Calculated properties

tetragonal MgGaCH in P4/mmm, no. 123 / DFT (PBEsol) / formation energy per atom: 0.4 eV atom⁻¹
cubic Cs₂AgScCl₆ in Fm-3m, no. 225 / DFT (PBE) (remark: without LO-TO splitting) / maximum zone-center phonon frequency (no LO-TO splitting): 277 cm⁻¹
cubic ZrPtSi in F-43m, no. 216, -1.5% biaxial (001) strain at constant perpendicular cell length / HSE03 / calculated band-gap energy: 1.6 eV
monoclinic Cd₃CuSn₂O₈ in Pm, no. 6 / SevenNet-l3i5 (machine-learned potential) / isotropic shear modulus μ (Hill approximation): 36.22 GPa / VRH Young's modulus: 98.44 GPa
trigonal Al₅InN₆ in P31m, no. 157 / PBEsol+D3(BJ) / calculated smallest valence-to-conduction band gap at the same k-point: 3.130 eV
orthorhombic SnSi₂ in Imma, no. 74 / DFT (PBEsol) / incompressibility: 70 GPa
cubic perovskite CsGeI₃ / SCAN / calculated smallest valence-to-conduction band gap at the same k-point: 0.480 eV; vs experimental value: CsGeI3 (R3m): band gap = 1.6 eV
WTe2, sheet, +0.5% biaxial strain in its plane / DFT (PBE) / electron affinity: 3.7 eV
beta-GaSe in P6₃/mmc, no. 194, at p = 1 GPa / PBE+D3(BJ) / a: 3.746 Å / cell parameter along the c axis: 15.65 Å / calculated density: 5.192 g/cc / mean nearest-neighbour distance: 2.449 Å / minimum first-shell coordination distance d_min of Ga: 2.432 Å / distance from Ga to its farthest first-shell neighbor: 2.466 Å; vs experimental value: GaSe (hexagonal, P63/mmc) at ambient pressure: density = 5.03 g/cm³; GaSe (β (GaS type), P63/mmc) at ambient pressure: a = 3.755 Å (β assignment uncertain)
tetragonal PbTi₂GeO₆ in P4mm, no. 99 / rev-vdW-DF2 / a: 3.807 Å / cell parameter along the c axis: 8.984 Å / calculated density: 6.014 g/cc / mean nearest-neighbour distance: 1.956 Å
wurtzite BeO in P6₃mc, no. 186, uniaxial ε_[11-20] = +3%, ε⊥ = 0 / DFT (PBEsol) / strain energy Es: 7.628 meV per atom / uniaxial stress (tension positive): 11.98 GPa
MgZn in P63/mmc, +2% biaxial strain in the (0001) plane / CHGNet 0.3.0 (machine-learned potential) / atomic volume: 19 Å^3/atom
ScTeCl, freestanding sheet, uniaxial strain of +1.2% in the sheet plane, transverse to the shortest primitive vector / DFT-LDA / IP: 7.1 eV
orthorhombic NdFeSnGe in Immm, no. 71 / DFT (PBE) / formation energy per atom: -0.3 eV atom⁻¹
trigonal SiGe in P3m1, no. 156, at p = 2 GPa / GFN1-xTB (tight binding) / atomic volume: 23 Å^3/atom
orthorhombic AlTaO₄ in Cmmm, no. 65, (100) biaxial strain, ε = -1% / PET-OMAD-S (machine-learned potential) / atomic volume: 10 Å^3/atom; vs experimental value: unstrained AlTaO4 (C2/m): volume = 11.73 Å³/atom (diffraction)
orthorhombic IrPdSi₂ in Pmn2₁, no. 31 / MACE-MPA-0 (machine-learned potential) / incompressibility: 177 GPa
hexagonal ZrTaAlC in P6₃mc, no. 186 / MACE-MPA-0 (machine-learned potential) / total energy with respect to the P-3m1-ordered phase: -21.04 meV per atom
rhombohedral In₂Ga₃As₃Bi₂ in R3m, no. 160 / PET-OMat-S (machine-learned potential) (remark: without LO-TO splitting) / maximum zone-center phonon frequency (no LO-TO splitting): 236 cm⁻¹
Ba3MgNb2O9 in P-3m1, at 7.5 GPa / GLLB-SC / calculated smallest valence-to-conduction band gap at the same k-point: 5.402 eV
CuMnS2 in R-3m / SevenNet-0 (machine-learned potential) (remark: not the ground state) / wavenumber of the lowest-lying optical phonon at the Brillouin zone centre (negative if imaginary): 30.95 cm⁻¹
rhombohedral Mg₂GeSiO₆ in R3, no. 146 / r²SCAN+D3(BJ) / average electron effective mass: 0.42 m_e
orthorhombic Na₂Sb₂O₃Se in Imm2, no. 44 / DFT (PBE) / hole conductivity effective mass (directional harmonic mean): 0.778 m_e
alarsite (AlAsO₄) / DFT-LDA / average electron effective mass: 0.53 m_e
tetragonal Sr₂ZrNbO₆ in P4/mmm, no. 123 / optB88-vdW / atomic volume: 14 Å^3/atom
monoclinic W₃MoGeSi₇ in Cm, no. 8 / DFT (PBEsol) / atomic volume: 14 Å^3/atom
tetragonal TlGaAs₂ in P4/mmm, no. 123 / DFT (PBEsol) / formation energy per atom: 0.1 eV atom⁻¹
trigonal Ga₅Al₃S₈ in P3m1, no. 156 / PET-OMat-S+D3(BJ) (machine-learned potential) (remark: without LO-TO splitting) / maximum zone-center phonon frequency (no LO-TO splitting): 456 cm⁻¹
monoclinic Ge₉Si₇ in Pm, no. 6, (100) biaxial strain, ε = -2.4% / Tersoff (force field) / strain energy Es: 14.75 meV per atom / half-trace of the in-plane stress tensor (compression negative): -4.730 GPa
Zr2GeSiO8 in I-4 / HSE06@PBE / calculated band-gap energy: 6.0 eV
LiNbO3-type LiTaO₃ / DFT (PBE) / calculated band-gap energy: 3.8 eV; vs experimental value: band gap = 4.7 eV
rhombohedral InAlS₃ in R-3c, no. 167 / DFT (PBE) / atomic volume: 20 Å^3/atom